1. Al5InN5P (No. 8), neutral interstitial Li atom (Li_i), supercell size: 36 atoms, reference: pure elements: PET-MAD-S 1.6+D3(BJ) (machine-learned potential) defect formation enthalpy ΔH_f 0.31 eV
2. AlIr2TiY (No. 119), (100) face, 4.0 Å thick film: DFT (PBEsol) specific surface energy 1.79 J/m²
3. Zn2BeSeTe2 (No. 156): PET-OMAD-S (machine-learned potential) (remark: without LO-TO splitting) top zone-centre optical mode 508 cm-1
4. Ge7S2SeTe4 (Cm): rev-vdW-DF2 calculated width of the largest electronic gap close to E_F 0.208 eV, calculated energy separation between the highest filled and lowest empty states 0.208 eV
5. Sn2PtS4Se2, neutral Sn vacancy (next to 3 S and 3 Se) in a sheet, 27-atom cell: HSE12 calculated width of the largest electronic gap close to E_F 1.617 eV, calculated energy separation between the highest filled and lowest empty states 1.617 eV
6. Rh2LaSi2N (No. 139), (100) face, 6.0 Å thick film: PET-OMat-S (machine-learned potential) specific surface energy 1.65 J/m²
7. Sn2Ge5Si5 (No. 115), neutral Ge-on-Si antisite defect (GeSi) (next to 4 Sn), supercell size: 48 atoms, reference: pure elements: DFT (PBEsol) defect formation enthalpy ΔH_f -0.14 eV
8. CuAu3Mg4 (No. 166): r²SCAN+SOC electronic density of states near the Fermi level (within about 0.4 eV) 0.278 states/eV per atom
9. GaAgAu5 (No. 123), neutral vacancy on the Ag sublattice (VAg), supercell size: 28 atoms, reference: pure elements: PET-OMat-S (machine-learned potential) defect formation enthalpy ΔH_f 0.57 eV
10. Ru2HfSi2 (No. 139), (100) face, 6.1 Å thick film: HSE06 hybrid DFT (remark: doubtful: it includes the strain energy of another functional's geometry) specific surface energy 2.66 J/m²
11. Ti3Sn (Cmcm), (010) surface, 5.2 Å film: HSEsol work function 4.37 eV
12. In4P3Sb (Pmm2), Pb substituting for In (next to 2 P and 2 Sb), 1 in 16: DFT (PBEsol) ΔE_sub 1.16 eV
13. AlIn4P4Sb (No. 119): SG4 calculated width of the largest electronic gap close to E_F 0.248 eV, calculated energy separation between the highest filled and lowest empty states 0.248 eV
14. In2CuLa, film with its surfaces parallel to the (001) planes, around 11 Å in thickness, indices relative to the ordered structure's axes, outermost In exchanged for Cd: DFT (PBEsol) electronic density of states near the Fermi level (within about 0.2 eV) 0.717 states/eV per atom
15. alpha-cristobalite GeO2 (P41212), Pd substituting for Ge, 1 in 8: N12 (remark: doubtful) calculated width of the largest electronic gap close to E_F 1.643 eV; vs experimental value: undoped GeO2 (rutile, P42/mnm): band gap = 4.68 eV (10 K, optical absorption)
16. MoZr2Si2 (No. 127), C-on-Si substitution (CSi), 1/12 substitution: MS-B86bl (remark: doubtful: it includes the strain energy of another functional's geometry) ΔE_sub 1.97 eV